r²SCAN+rVV10 gives Ag2ZnTiS4 (I-4) (remark: without LO-TO splitting) a highest zone-center phonon frequency of 410 cm-1. r²SCAN+rVV10 gives plumbous iodide (C2/m) (remark: without LO-TO splitting) a highest zone-center phonon frequency of 116 cm-1. When PbI2 (P-3m1) is measured, the highest zone-centre phonon is 93.97 cm⁻¹ (film, Raman spectroscopy). DFT (r2SCAN) gives Ba2TaSbO6 (R3) (remark: without LO-TO splitting) a highest zone-center phonon frequency of 804 cm-1. DFT (r2SCAN) predicts that BaSi2B2O8 (P321) (remark: without LO-TO splitting) has a highest zone-center phonon frequency of 1299 cm-1. DFT (r2SCAN) gives KNa3Mg4(BO3)4 (R3) (remark: without LO-TO splitting) a highest zone-center phonon frequency of 1332 cm-1. DFT (r2SCAN) predicts that Na2CO3 (C2) (remark: without LO-TO splitting) has a highest zone-center phonon frequency of 1457 cm-1. In the lab, Na2CO3 (C2/m) shows a highest zone-centre phonon of 1425 cm⁻¹ (film, 80 K, infrared absorption). DFT (r2SCAN) predicts that ZnSi2O5 (Cccm) (remark: without LO-TO splitting) has a highest zone-center phonon frequency of 1201 cm-1. DFT (r2SCAN) gives MoO3 (P31m) (remark: without LO-TO splitting) a highest zone-center phonon frequency of 962 cm-1. As measured, MoO3 (orthorhombic alpha, Pnma) has a highest zone-centre phonon of 996 cm⁻¹ (300 K, micro-Raman). hybrid DFT (HSE06) gives calcite-type cadmium(II) carbonate (remark: without LO-TO splitting) a highest zone-center phonon frequency of 1444 cm-1. Measurements on it find a highest zone-centre phonon of 1393 cm⁻¹ (powder, Raman at ambient conditions). DFT (r2SCAN) predicts that LiNbO3-type zinc metatitanate (remark: without LO-TO splitting) has a highest zone-center phonon frequency of 783 cm-1. r²SCAN+rVV10 predicts that demicheleite-(I) (bismuth thioiodide) (Pnma) (remark: without LO-TO splitting) has a highest zone-center phonon frequency of 294 cm-1. Measurements on BiSI (Pnma) find a highest zone-centre phonon of 284 cm⁻¹ (film, Raman). DFT (r2SCAN) gives cubic double perovskite Ba2CaMoO6 (remark: without LO-TO splitting) a highest zone-center phonon frequency of 811 cm-1. In experiments on it, the highest zone-centre phonon is 802 cm⁻¹ (powder, Raman). DFT (r2SCAN) predicts that SrCaP2O7 (C2) (remark: without LO-TO splitting) has a highest zone-center phonon frequency of 1111 cm-1. r²SCAN+rVV10 gives Hg2As3F (C2/c) (remark: without LO-TO splitting) a highest zone-center phonon frequency of 261 cm-1. DFT (r2SCAN) predicts that K2NbSbO6 (R-3m) (remark: without LO-TO splitting) has a highest zone-center phonon frequency of 875 cm-1. r²SCAN+rVV10 gives K2SiSb2 (Ibam) (remark: without LO-TO splitting) a highest zone-center phonon frequency of 366 cm-1.